Computed values

formula; symmetry; case; expt.; method; remark; result
cubic SZO; -; -; -; HSE06@PBE; -; theoretical band gap 5.23 eV
cubic ordered Cs₀.₂₅Rb₀.₇₅H; Pm-3m; +1.5% uniaxial strain along [110], other dimensions held; -; HSE06@PBE; -; theoretical smallest direct gap 3.367 eV
cubic Li₆ZnCl₈; Fm-3m; -; -; PBEsol; -; volume 17.5 Å³/atom
orthorhombic Ti₂HfCN₂; Immm; at 16 GPa; -; PBE; -; "lattice constant a 3.040 Å; lattice constant b 4.348 Å; lattice constant c 9.100 Å; density 8.677 g/cm³; mean distance to the nearest neighbour 2.138 Å; shortest distance from Ti to its first shell of neighbours 2.129 Å"
hcp molybdenum; -; -; Mo (Im-3m): volume = 15.58 Å³/atom (diffraction); PBE; -; volume 16.1 Å³/atom
orthorhombic PbSi₂CGe₂; Imm2; -; -; r²SCAN; -; density of states within about 0.2 eV of the Fermi level 0.019 states/eV per atom
orthorhombic FeSb₂S₄; Pnma; at 3 GPa; FeSb2S4 (Pnma) at ambient pressure: volume = 21.65 Å³/atom (diffraction); PBEsol; doubtful; volume 18.1 Å³/atom
ScGaN2; P3m1; -; -; PBEsol; -; theoretical band gap 2.15 eV
trigonal Si₆C₅Ge; P3m1; -; -; PET-OMAD-S (machine-learned potential); doubtful: it includes the strain energy of another functional's geometry; formation energy -0.07 eV/atom
Al5As4Sb; R3m; -; -; MACE-MPA-0+D3(BJ) (machine-learned potential); -; elastic constant C44 28.81 GPa
monoclinic MnCoNi₆; C2/m; -; -; LDA; -; magnetic moment 1.02 μB/atom
orthorhombic TlVW₂O₈; Imma; -; -; PBE+U; -; formation energy -2.11 eV/atom
hexagonal HfAuGa; P-6m2; +1.5% biaxial strain in the (0001) plane; -; PBEsol; -; density of states within about 0.2 eV of the Fermi level 0.483 states/eV per atom
tetragonal Bi₂NiAlO₆; P4/mmm; -; -; PBE; -; "density 9.014 g/cm³; mean distance to the nearest neighbour 2.052 Å; lattice constant a 3.823 Å; lattice constant c 7.559 Å; mean distance from the Ni site to its 6 nearest neighbours 1.901 Å"
W2TeO9; P-3m1; -; -; HSE06@PBE; -; theoretical band gap 3.51 eV
MgAgN; Pnma; +1.6% uniaxial strain along [100]; -; PBEsol; -; "lattice constant a 7.721 Å; lattice constant b 3.538 Å; lattice constant c 5.688 Å; density 6.248 g/cm³; mean distance to the nearest neighbour 2.249 Å; shortest distance from Mg to its first shell of neighbours 2.219 Å"